compound & symmetry & system & theory & result & measured \\
\hline
ScGaAl₂O₆ & P3̄m1, No. 164 & - & WC & theoretical band gap 3.14 eV & - \\
Co2NiSi6 & I4/mmm & +1.2% biaxial strain in the (001) plane & PBE & strain normal to the (001) plane -1.405 % & - \\
V2ZnAl & P4/mmm & on the lattice of Mn2ZnAl & PW91 & theoretical band gap 0.00 eV & - \\
Hf₂PtSnS₈ & - & ultrathin sheet & LDA & ionization energy 6.44 eV & - \\
α-Zr & P63/mmc & +2% uniaxial strain along [11-20] & PET-OMat-S (machine-learned potential) & energy relative to the unstrained cell 2.010 meV/atom; uniaxial stress, positive in tension 1.266 GPa & - \\
Ga₆N₃P₂As & P3m1, No. 156 & - & r2SCAN & lattice constant a 3.543 Å; lattice constant c 17.61 Å; density 5.180 g/cm³; mean distance to the nearest neighbour 2.088 Å; shortest distance from As to its first shell of neighbours 2.332 Å; longest distance from As to its first shell of neighbours 2.460 Å & - \\
Ti₄VCN₄ & Immm, No. 71 & -1.5% biaxial strain in the (001) plane, other dimensions held & LDA & density of states within about 0.2 eV of the Fermi level 0.439 states/eV per atom & - \\
CrCoSi₆P₆ & P2₁, No. 4 & - & PBE & formation energy -0.22 eV/atom & - \\
MnFeSe₂ & P4̄m2, No. 115 & - & rev-vdW-DF2 & net magnetic moment 0.74 μB/atom & - \\
wurtzite GaAs & P63mc & - & PBE & volume 24.0 Å³/atom & GaAs (F-43m): volume 22.59 Å³/atom (diffraction) \\
Fe₃Co₂Ni₇ & Pmmm, No. 47 & - & PBE & net magnetic moment 1.30 μB/atom & - \\
YZnGaO4 & R3m & - & PBE & elastic Debye temperature 466.8 K & - \\
PbAl2SnO6 & R32 & - & RPBE & theoretical band gap 0.00 eV & - \\
ordered Cd₀.₅Zn₀.₅Se₀.₅Te₀.₅ & R3m, No. 160 & -2.4% biaxial strain in the (10-10) plane & PBE & volume 29.3 Å³/atom & - \\
elemental tantalum & Im3̄m, No. 229 & - & PBEsol & volume 17.7 Å³/atom & volume 18.06 Å³/atom (diffraction) \\
aluminum orthoarsenate & I4̄, No. 82 & -1.6% biaxial strain in the (001) plane & PBEsol & mean electron effective mass 0.58 m_e & - \\